- orthorhombic PbSnSeTe (Pmn21, #31): PBE directionally averaged hole effective mass (harmonic mean) 0.214 mₑ
- Zn2AsBr (R3m): HSE06 computed band gap E_g 0.29 eV
- VNiP (F-43m): SevenNet-l3i5 (machine-learned potential) C11 254.0 GPa, C12 184.5 GPa, C44 -11.73 GPa
- trigonal SnSi5 (P3m1, #156), sheared by +3.6% between the [0001] and [11-20] axes: PET-MAD-S 1.6 (machine-learned potential) (remark: without LO-TO splitting) highest optical phonon frequency at Γ 493 cm⁻¹
- orthorhombic WCrN2 (Pmm2, #25), uniaxially strained by +2% along [010]: PW91 electronic density of states near the Fermi level (within about 0.2 eV) 0.650 states/eV per atom, mean Fermi velocity ⟨v_F⟩ 3.301 10⁵ m/s
- rhombohedral Al4C3 (R-3m), -1% uniaxial strain along [0001]: mBJ computed band gap E_g 1.99 eV; vs experiment: unstrained Al4C3 (R-3m): band gap = 2.3 eV (single crystal, optical absorption)
- cubic GaMn3 (Pm-3n, #223), uniaxially strained by +1% along [111]: revPBE (remark: doubtful) mean atomic volume 11.9 Å3/atom
- CaH4ZnO4, two-dimensional crystal: r²SCAN electron affinity (EA) 1.10 eV
- cubic Co7Zr4Ge6 (Im-3m, #229), uniaxially strained by +1% along [110]: PBE electronic density of states near the Fermi level (within about 0.4 eV) 0.552 states/eV per atom, strain energy 1.108 meV per atom, uniaxial stress (tension positive) 2.526 GPa
- triclinic Y2LiNaS4 (P-1, #2), P-1 configuration: MACE-MPA-0+D3(BJ) (machine-learned potential) isotropic aggregate V_S 3.204 km/s, elastic-constant Debye temperature T_D 385.4 K
- rhombohedral Mn2Ca3O6 (R-3c, #167): PBE+U total magnetic moment per atom 0.18 μB/atom
- ScInSTe2, two-dimensional crystal, biaxial in-plane strain ε = +2%: HSE06 (remark: doubtful) ionisation energy 5.57 eV
- spinel In2MgO4 (Fd-3m, #227), at a pressure of 10 GPa: PBEsol computed band gap E_g 2.21 eV
- tetragonal HgSr2H6 (I4/mmm, #139): PET-OMAD-S (machine-learned potential) minimum optical phonon frequency ω_min at the Γ point (imaginary modes negative) -292.1 cm⁻¹
- CuPt-ordered Ga2PAs, uniaxially strained by +1.6% along [0001]: GFN1-xTB (tight binding) mean atomic volume 23.4 Å3/atom
- LuAgAs4O12 (P-1): PBEsol mean atomic volume 14.0 Å3/atom
- hexagonal FeSe (P63/mmc, #194), with the lattice vectors of MnSe: PBE electronic density of states near the Fermi level (within about 0.2 eV) 1.274 states/eV per atom, mean Fermi velocity ⟨v_F⟩ 1.323 10⁵ m/s, largest on-site spin moment 3.143 Bohr magnetons
- hexagonal Pd6HfGe3Si3 (P-6m2, #187): PBEsol electronic density of states near the Fermi level (within about 0.4 eV) 0.465 states/eV per atom
- monoclinic W4Se7S (Cm, #8), (001) in-plane biaxial strain of -3%: mBJ computed band gap E_g 0.84 eV
- BaAlSn (P-6m2): PBEsol ΔE_f -0.50 eV atom⁻¹
- trigonal GaBNP (P3m1, #156), at a pressure of 1 GPa: rev-vdW-DF2 volumetric change -2.293 %
- cubic Cd (Fm-3m, #225): PBE+SOC B_0 49 GPa; vs experiment: Cd (P63/mmc): bulk modulus = 47 GPa
- orthorhombic MoZrNb2O8 (Pmm2, #25), uniaxially strained by +3% along [010], zero transverse strain: r2SCAN+rVV10 electronic density of states near the Fermi level (within about 0.4 eV) 0.785 states/eV per atom
- cubic CuCo (Pm-3m, #221): r²SCAN (remark: doubtful: it includes the strain energy of another functional's geometry) ΔE_f 0.31 eV atom⁻¹
- BaMn4O6 (P-4m2): r²SCAN total magnetic moment per atom 0.06 μB/atom
- tetragonal Al5Ni2 (I4/mmm, #139), uniaxially strained by -1.2% along [110]: LDA mean atomic volume 13.3 Å3/atom
- BAs (P63/mmc), -1% biaxial strain in the (0001) plane: LDA strain energy 5.566 meV per atom, mean in-plane stress σ_∥ (positive = tensile) -5.103 GPa
- hexagonal MoTa5N6 (P-6m2, #187): PET-MAD-S 1.6 (machine-learned potential) mean atomic volume 10.6 Å3/atom
- cubic NbMo3N4 (Pm-3m, #221): PBE calculated density 8.768 g cm⁻³, nearest-neighbor distance averaged over all atoms 2.179 angstrom, lattice parameter a 4.357 angstrom, average nearest-neighbor distance at the 6-coordinate Mo site 2.179 angstrom
- rutile TiO2 (P42/mnm, #136), uniaxially strained by +2% along [100]: PBEsol (remark: doubtful) minimum optical phonon frequency ω_min at the Γ point (imaginary modes negative) 75.58 cm⁻¹
- Ga2NSb (P-4m2): r2SCAN+D4 (remark: doubtful) electronic density of states near the Fermi level (within about 0.2 eV) 0.322 states/eV per atom
- alpha-Si3N4, uniaxially strained by -2.4% along [0001]: PBE electron effective mass 0.69 mₑ; vs experiment: Si3N4 (amorphous): electron mass = 0.5 m_e (film, approximate value)